DFT results

| Formula | Symmetry | Theory | Mean atomic volume [A^3/atom] | measured |
|---|---|---|---|---|
| Cu6Sn5 | C2/c | revPBE+D3 | 17.1 | volume 17.78 Å³/atom (diffraction) |
| Na2Ga2GeS6 | Fdd2 | optB86b-vdW | 23.5 | volume 23.31 Å³/atom (293 K, diffraction) |
| BiCuOSe | P4/nmm | LDA | 16.4 | - |
| rocksalt YN | Fm-3m | PBEsol | 14.3 | volume 14.65 Å³/atom (diffraction) |
| C11b WSi2 | - | vdW-DF3-opt2 | 13.6 | volume 13.48 Å³/atom (diffraction) |
| Ba5Ta4O15 | P-3m1 | revTPSS | 14.3 | volume 14.29 Å³/atom (298 K, diffraction) |
| CsCl-type LaAg | Pm-3m | BLYP | 29.9 | volume 26.58 Å³/atom (diffraction) |
| FeB-type TiSi | - | BEEF-vdW | 14.8 | - |
| K2CrO4 | Pnma | vdW-DF-cx | 16.7 | volume 16.84 Å³/atom (diffraction) |
| Ba2YInSe5 | Cmc21 | revTPSS | 29.9 | volume 29.37 Å³/atom (153 K, diffraction) |
| orthorhombic LaGaO3 | Pnma | revPBE | 12.5 | volume 11.78 Å³/atom (diffraction) |
| ErFeO3 | Pnma | HSEsol | 10.7 | volume 11.15 Å³/atom (diffraction) |
| gamma-CuTi-type ZrAg | - | PBE+D3 | 19.5 | volume 19.85 Å³/atom (diffraction) |
| skutterudite CoP3 | - | rev-vdW-DF2 | 14.3 | volume 14.33 Å³/atom (diffraction) |
| Mn3Ta2O8 | I41/a | BEEF-vdW | 12.5 | volume 11.81 Å³/atom (100 K, diffraction) |
| RbY(TeO3)2 | Pnma | r2SCAN+D3 | 17.5 | volume 17.90 Å³/atom (298 K, diffraction) |
| ErBiW2O9 | Pnma | r2SCAN+D3 | 13.4 | volume 13.79 Å³/atom (293 K, diffraction) |
| β-Ti3Au | Pm-3n | PBEsol | 16.0 | volume 16.54 Å³/atom (diffraction) |
| AgNbO3 | Pbcm | r2SCAN0 | 12.1 | volume 12.15 Å³/atom (292 K, diffraction) |
| Ni2VGa | Fm-3m | revPBE+D3 | 11.6 | volume 12.23 Å³/atom (diffraction) |
| hcp Zn | P63/mmc | PBE0 | 15.2 | volume 15.21 Å³/atom (diffraction) |
| SiB6 | Pm-3m | r2SCAN+D4 | 10.0 | volume 10.06 Å³/atom (diffraction) |
| GdPdBi | F-43m | HSE06+D3 | 23.9 | - |
| BiCu3O2(SeO3)2Cl francisite | - | B3LYP | 15.6 | volume 14.73 Å³/atom (diffraction) |